Crystal, Space group, Functional, Volume [Å³ per atom], observed
Ba3Al3Si2, Cmcm, r2SCAN, 29.9, -
YMg12, "I4/mmm, no. 139", r2SCAN, 23.6, -
CaSe2, "P4/nmm, no. 129", r2SCAN, 24.0, -
Ti4Cd2O, "C2/m, no. 12", r2SCAN, 16.1, -
Mn2Sn3O8, "P6_3mc, no. 186", r2SCAN+U, 12.8, -
Ga5Ge, "Cmmm, no. 65", r2SCAN, 18.2, -
RbBa2Ta3O10, "P4/mmm, no. 123", r2SCANh, 15.3, -
Ag2HgO2, "P4_32_12, no. 96", r2SCAN, 16.2, volume = 16.05 Å³/atom (diffraction)
Y3Bi2Te, "Immm, no. 71", r2SCAN+rVV10, 30.4, -
gallium phosphate (GaPO4), "C222_1, no. 20", r2SCAN, 13.9, volume = 13.89 Å³/atom (diffraction)
Y2MnCo2, "Immm, no. 71", r2SCAN, 18.8, -
ScNbSi, "Pnma, no. 62", r2SCAN, 18.3, -
Ba2NiGa, "Amm2, no. 38", r2SCAN+rVV10, 31.1, -
TiTa3B8, "P6/mmm, no. 191", r2SCAN, 9.0, -
Sb5Se5S2, C2/m, r2SCAN+rVV10, 27.0, -
tr3-calcium disilicide, -, r2SCAN, 22.4, CaSi2 (P-3m1): volume = 22.25 Å³/atom (diffraction)
TlSe-type thallium indium disulfide, -, r2SCAN, 26.1, TlInS2 (P63/mmc): volume = 23.43 Å³/atom (diffraction)
V4Zn5, I4/mmm, r2SCAN, 13.8, volume = 14.22 Å³/atom (diffraction)
K2Ta4O11, "R-3c, no. 167", r2SCANh, 12.3, -
Li2Ga2GeS6, Fdd2, r2SCAN+rVV10, 21.4, -
InAl2P3, Imm2, r2SCAN+rVV10, 21.9, -
GeSb4Se7, "P-3m1, no. 164", r2SCAN+rVV10, 26.3, -
chromium(III) fluoride (CrF3), "R-3c, no. 167", r2SCAN+U, 11.7, -
SrLaTa2O3N3, "Cm, no. 8", HSE06, 13.2, -
Sr3Mg6In5, Immm, r2SCAN, 27.4, -
ordered Cd0.5Zn0.5Te, "I-42d, no. 122", HSE06+D3, 30.3, -
Cu5Sn2, "Cmcm, no. 63", r2SCAN, 15.1, -
Hf3B4, "Immm, no. 71", r2SCAN, 11.6, -
BaSn3, P63/mmc, r2SCAN, 32.3, "volume = 30.93 Å³/atom (120 K, diffraction)"
Na3AgSn2O6, "C2/m, no. 12", r2SCANh, 12.4, -
ZnSiN2, Pmc21, r2SCAN, 10.2, -
kesterite-type copper magnesium tin selenide, -, HSE06, 24.3, -